Calculated properties

| Crystal | Space group | Method | Remark | Result | measured |
|---|---|---|---|---|---|
| Ca2HfN4Zn2 | R-3m | r²SCAN | - | magnetic moment per atom 0.00 μB per atom | - |
| ClCs2Cu4F11 | P2/c | a study of an altermagnet's splitting in HSE06 (with r2SCAN's k-mesh correction) | from a coarse k-mesh | average altermagnetic spin splitting (HSE06) 0.012 eV | - |
| Ba2Nb3O10Rb | Amm2 | GLLB-SC | - | calculated Eg (GLLB-SC) 2.57 eV | - |
| BeGeN2 | Pmc21 | HSE | - | calculated Eg 4.81 eV | band gap 4.9 eV (powder, diffuse reflectance) |
| BaCo2O5Sr | Pmmm | r2SCAN linear response, Monte Carlo | - | Néel temperature from linear-response theory 548 K | - |
| OsO2 (osmium dioxide) | C2/m | GGA-PBEsol | - | average volume per atom 10.3 A^3/atom | OsO2 (P42/mnm): volume 10.75 Å³/atom (diffraction) |
| O4Rb2Sr | Ibam | r²SCAN | - | magnetic moment per atom 0.00 μB per atom | - |
| Mn2N3Sb | Cmc21 | r²SCAN | - | largest atom-resolved magnetic moment 3.79 μ_B; saturation magnetisation μ_0M_s 0.00 T; energy by which FM order is favored over the best competing order -227 meV per magnetic atom | - |
| MnNiO5Si | C2/c | r2SCAN+U | - | largest atom-resolved magnetic moment 2.62 μ_B; saturation magnetisation μ_0M_s 0.14 T; energy by which FM order is favored over the best competing order -10.5 meV per magnetic atom | - |
| Hg3MoO4 | C2/m | r2SCAN+D4 | - | ΔHf -1.18 eV/atom | - |
| PdPrSb2 | P4/nmm | r2SCAN+rVV10 | - | average volume per atom 25.0 A^3/atom | volume 24.59 Å³/atom (diffraction) |
| Al2Be2CaP4 | P-3m1 | HSE | - | calculated smallest direct band-gap energy Eg,dir 1.91 eV | - |
| HgNaO | P4/nmm | HSE | - | magnetic moment per atom 0.00 μB per atom | - |
| Lu2O6W | P212121 | HSE | - | calculated smallest direct band-gap energy Eg,dir 5.09 eV; D_calc 9.28 g/cm3; energy above the lowest-energy combination of other phases 15 meV atom⁻¹ | - |
| BeO12P4Sr | C2 | HSE | - | calculated Eg 7.00 eV | - |
| CrSCl (chromium sulfide chloride) | P3m1 | r2SCAN+rVV10 | the magnetic order is undecided | largest atom-resolved magnetic moment 2.78 μ_B; saturation magnetisation μ_0M_s 0.59 T; energy by which FM order is favored over the best competing order 0.0 meV per magnetic atom | - |
| BaF4Sr | P21/m | a learned potential, which relaxed it where DFT didn't | - | MLIP-optimized volume 16.05 A^3/atom; formation energy from geometry optimization with a machine learning interatomic potential alone -4.188 eV/atom; MLIP E_hull (MLIP-relaxed structure) 44 meV atom⁻¹ | - |
| MgS2O7 (magnesium pyrosulfate) | P21 | GGA-PBE | - | D_calc 2.33 g/cm3; energy above the lowest-energy combination of other phases -68 meV atom⁻¹; cohesive energy of the solid 4.58 eV/atom | - |
| Tl2Cd3Se4 | Pnma | r2SCAN+rVV10 | - | D_calc 6.93 g/cm3; cohesive energy of the solid 2.76 eV/atom | - |
| Eu2PtRh | Amm2 | r²SCAN | the magnetic order is undecided | largest atom-resolved magnetic moment 6.65 μ_B; saturation magnetisation μ_0M_s 1.64 T; absolute spin polarisation at the Fermi level 76 %; energy by which FM order is favored over the best competing order 4 meV per magnetic atom | - |
| Ag4Ba3Cu2Ge6 | I4/mmm | r²SCAN | - | average volume per atom 21.9 A^3/atom | - |
| AgCoF6Ni | Cccm | r2SCAN+U | - | average volume per atom 13.1 A^3/atom | - |
| nadorite (ClO2PbSb) | - | r2SCAN+rVV10 | - | bulk modulus B 62 GPa | - |
| CsF8NaPb3 | Pm-3m | GGA-PBE | - | calculated smallest direct band-gap energy Eg,dir 4.46 eV | - |